According to HSE06+BSE, AsB₃PSb(010) surface (#8) (3.4 Å film) has a binding energy Eb of the lowest-energy direct exciton of 0.753 eV and a lowest bright exciton energy of 1.659 eV.
According to HSE06+BSE, ordered Si₀.₂₅Ge₀.₇₅O₂ (#81) has a binding energy Eb of the lowest-energy direct exciton of 1.413 eV, a lowest bright exciton energy of 4.828 eV, a reflectivity at 589 nm of 6.279 % and an index of refraction at 589 nm of 1.669.
According to HSE06+BSE, cubic potassium niobate has a binding energy Eb of the lowest-energy direct exciton of 0.359 eV.
At the HSE06+BSE level, a two-dimensional (2D) nanosheet of HfPt₃Se₈ (#12) (1 layer) shows a binding energy Eb of the lowest-energy direct exciton of 0.471 eV and a lowest bright exciton energy of 1.166 eV.
At the G0W0+BSE level, a two-dimensional (2D) nanosheet of PbTe₂Zn (#156) (1 layer) shows a binding energy Eb of the lowest-energy direct exciton of 0.416 eV and a lowest bright exciton energy of 2.335 eV.
According to HSE06+BSE, a (010) thin film of silver aluminum telluride (about 9 Å thick ({110} on the underlying cubic axes), with S for the outermost Te) has a binding energy Eb of the lowest-energy direct exciton of 0.590 eV and a lowest bright exciton energy of 1.719 eV.
At the HSE06+BSE level, lanthanum scandate (#148) (remark: doubtful) shows a binding energy Eb of the lowest-energy direct exciton of 0.590 eV, a lowest bright exciton energy of 5.175 eV and an index of refraction n at a wavelength of 589 nm accounting for electron-hole attraction of 2.160. When LaScO3 (Pnma) is measured, the refractive index is 2.11 (film, ellipsometry at 400 nm).
At the HSE06+BSE level, Al₄O₁₂ScY₃ (#6) shows a binding energy Eb of the lowest-energy direct exciton of 0.934 eV, a lowest bright exciton energy of 5.832 eV and an index of refraction n at a wavelength of 589 nm accounting for electron-hole attraction of 2.034.
At the HSE06+BSE level, AlCs₂F₂H₃ (#38) shows a binding energy Eb of the lowest-energy direct exciton of 1.180 eV, a lowest bright exciton energy of 2.905 eV and an index of refraction n at a wavelength of 589 nm accounting for electron-hole attraction of 1.759.
At the HSE06+BSE level, Ca₄F₅H₃ (#6) shows a binding energy Eb of the lowest-energy direct exciton of 1.241 eV, a lowest bright exciton energy of 4.845 eV and an index of refraction n at a wavelength of 589 nm accounting for electron-hole attraction of 1.826.
At the G0W0+BSE level, strontium metaantimonate (#12) shows a binding energy Eb of the lowest-energy direct exciton of 0.741 eV, a lowest bright exciton energy of 4.236 eV and an index of refraction n at a wavelength of 589 nm accounting for electron-hole attraction of 1.831.
According to G0W0+BSE, magnesium tantalate (#12) has a binding energy Eb of the lowest-energy direct exciton of 1.468 eV, a lowest bright exciton energy of 5.268 eV and an index of refraction n at a wavelength of 589 nm accounting for electron-hole attraction of 1.988. As measured, MgTa2O6 (P42/mnm) has a refractive index of 2.18 (along c, direct focusing in a polarizing microscope).
According to HSE06+BSE, YVO4 (I41/amd) has a binding energy Eb of the lowest-energy direct exciton of 1.322 eV, a lowest bright exciton energy of 3.764 eV and an index of refraction n at a wavelength of 589 nm accounting for electron-hole attraction of 2.062. When it is measured, the refractive index is 1.98 (zircon type, at 589 nm, synthetic).
According to HSE06+BSE, wolframite-type magnesium molybdate has a binding energy Eb of the lowest-energy direct exciton of 0.715 eV, a lowest bright exciton energy of 3.309 eV and an index of refraction n at a wavelength of 589 nm accounting for electron-hole attraction of 2.397. Experiment gives MgMoO4 (C2/m) a refractive index of 1.83 (powder, at 589 nm, middle principal value, grain immersion in white light).
At the HSE06+BSE level, AgBr₄H₂Rb(010) surface (#23) (4.0 Å film) shows a binding energy Eb of the lowest-energy direct exciton of 2.628 eV and a lowest bright exciton energy of 2.641 eV.
According to HSE06+BSE, a two-dimensional (2D) nanosheet of ordered MoS₁.₅Te₀.₅ (#26) (1 layer) has a binding energy Eb of the lowest-energy direct exciton of 0.500 eV and a lowest bright exciton energy of 1.507 eV.
At the HSE06+BSE level, C₂N₄Si (#224) shows a binding energy Eb of the lowest-energy direct exciton of 2.096 eV, a lowest bright exciton energy of 4.165 eV, a photon energy at which the absorption coefficient reaches 10 μm⁻¹ of 4.038 eV, a reflectivity at 589 nm of 8.497 % and an index of refraction at 589 nm of 1.823.
According to G0W0+BSE, a sheet of H2Cd2O3 (P-3m1) (1 layer) has a binding energy Eb of the lowest-energy direct exciton of 0.887 eV and a lowest bright exciton energy of 1.711 eV.
According to G0W0+BSE, TeSeO4 (Pmc21) has a binding energy Eb of the lowest-energy direct exciton of 0.613 eV, a lowest bright exciton energy of 4.552 eV, a photon energy at which the absorption coefficient reaches 10 μm⁻¹ of 4.387 eV, a reflectivity at 589 nm of 14.41 % and an index of refraction at 589 nm of 2.224.
According to HSE06+BSE, Cu₂S₃Zr(100) surface (#12) (9.1 Å film) has a binding energy Eb of the lowest-energy direct exciton of 0.694 eV and a lowest bright exciton energy of 1.422 eV.
At the HSE06+BSE level, a two-dimensional (2D) nanosheet of FGaS (#160) (1 layer) shows a binding energy Eb of the lowest-energy direct exciton of 1.305 eV and a lowest bright exciton energy of 3.464 eV.
According to HSE06+BSE, cesium pentafluoroaluminate (#123) has a binding energy Eb of the lowest-energy direct exciton of 1.525 eV, a lowest bright exciton energy of 6.509 eV and an index of refraction n at a wavelength of 589 nm accounting for electron-hole attraction of 1.462.
According to HSE06+BSE, a sheet of MgSnGe2O6 (R3) (1 layer) has a binding energy Eb of the lowest-energy direct exciton of 1.621 eV and a lowest bright exciton energy of 3.376 eV.
At the HSE06+BSE level, a two-dimensional (2D) nanosheet of bismuth selenobromide (#156) (1 layer) shows a binding energy Eb of the lowest-energy direct exciton of 0.681 eV and a lowest bright exciton energy of 2.070 eV.
At the G0W0+BSE level, ordered Si₀.₅Ge₀.₅C₂N₄ (#215) shows a binding energy Eb of the lowest-energy direct exciton of 2.191 eV and an index of refraction n at a wavelength of 589 nm accounting for electron-hole attraction of 1.695.
At the G0W0+BSE level, ordered ScGa₀.₅Al₀.₅O₃ (#148) shows a binding energy Eb of the lowest-energy direct exciton of 0.833 eV, a lowest bright exciton energy of 6.359 eV and an index of refraction n at a wavelength of 589 nm accounting for electron-hole attraction of 1.970.
According to HSE06+BSE, a sheet of ZrS2 (R-3m) (1 layer) has a binding energy Eb of the lowest-energy direct exciton of 0.630 eV and a lowest bright exciton energy of 1.914 eV.
According to HSE06+BSE, a two-dimensional (2D) nanosheet of PdPtSe₄ (#12) (1 layer) has a binding energy Eb of the lowest-energy direct exciton of 0.422 eV and a lowest bright exciton energy of 1.025 eV.
According to HSE06+BSE, Si4AsN3O2 (P1) has a binding energy Eb of the lowest-energy direct exciton of 0.722 eV, a lowest bright exciton energy of 4.168 eV, a reflectivity at 589 nm of 14.11 % and an index of refraction at 589 nm of 2.204.
According to HSE06+BSE, NaLiN6 (P2/m) has a binding energy Eb of the lowest-energy direct exciton of 2.987 eV.
At the HSE06+BSE level, H₃LiOS (#12) shows a binding energy Eb of the lowest-energy direct exciton of 0.971 eV, a lowest bright exciton energy of 4.897 eV and an index of refraction n at a wavelength of 589 nm accounting for electron-hole attraction of 1.861.
According to G0W0+BSE, gallium fluoride (#166) has a binding energy Eb of the lowest-energy direct exciton of 1.335 eV and an index of refraction n at a wavelength of 589 nm accounting for electron-hole attraction of 1.400. In the lab, GaF3 (R-3c) shows a refractive index of 1.457 (at 589 nm).